formula  symmetry  case  method  remark  result  lab value
As<sub>2</sub>In<sub>3</sub>P  P3m1, No. 156  -2% strain applied along the [0001] axis  TPSS  doubtful: the gap is so narrow that the bands may be crossed or inverted  computed electronic band gap 0.03 eV  unstrained As2In3P (alloy, F-43m): band gap 0.7 eV (0 K, transmission edge and photoluminescence)
SnZrHfTe6  P3m1  -  PBE+D3(BJ)  -  cell volume per atom 29.6 A^3/atom  -
ordered In<sub>0.5</sub>Ga<sub>0.25</sub>Al<sub>0.25</sub>Sb  Pm, No. 6  -  DFT-PBE  -  cell volume per atom 33.2 A^3/atom  -
CoIr3Ni2Si3  P3m1  -  DFT-r2SCAN  -  electronic density of states near the Fermi level (within about 0.2 eV) 0.485 states/eV per atom; electron spin polarization in an energy window around E<sub>F</sub> -21.03 %; maximum spin magnetic moment on a single atom 1.407 μ_B  -
wurtzite GaN  P6<sub>3</sub>mc, No. 186  -1% strain applied along the [11-20] axis  DFT-PBE  -  hole effective mass (harmonic mean over directions) 0.410 mₑ; strain energy per atom 1.056 meV per atom; applied uniaxial stress (σ > 0 for tension) -2.817 GPa  unstrained GaN (P63mc): hole mass 0.6 m_e (density-of-states)
AlBrPRb  Cc, No. 9  biaxial ε<sub>∥</sub> = +1.5%, (100) plane  vdW-DF-C09  -  cell volume per atom 30.1 A^3/atom  -
PbZrCl6  Pmma  -  rVV10  -  formation energy per atom -1.47 eV atom⁻¹  -
LaPt<sub>2</sub>Si  R-3m, No. 166  -  PW91  -  electronic density of states near the Fermi level (within about 0.2 eV) 0.446 states/eV per atom; mean Fermi speed 6.192 10⁵ m/s  -
MnO  R-3m, No. 166  -  rigid-ion Morse (force field)  doubtful  cell volume per atom 10.9 A^3/atom  MnO (Fm-3m): volume 10.97 Å³/atom (diffraction)
Zn5Se2Te3  R3m  -  PET-OMat-S (machine-learned potential)  -  lowest optical phonon frequency at Γ (imaginary shown as negative) 29.01 cm⁻¹  -
B<sub>2</sub>CaO<sub>6</sub>Pt  R-3, No. 148  -  DFT-r2SCAN  -  computed smallest direct gap 2.747 eV  -
MnFe2Co4Ni5  Pmm2  +0.8% biaxial strain in the (001) plane  DFT-PBE  -  cell length a 3.563 Å; unit cell dimension b 3.582 Å; cell length c 10.56 Å; mass per unit volume 8.571 g/cm3; average nearest-neighbour interatomic distance 2.494 Å; shortest Ni–neighbor distance in the first coordination shell 2.485 Å  -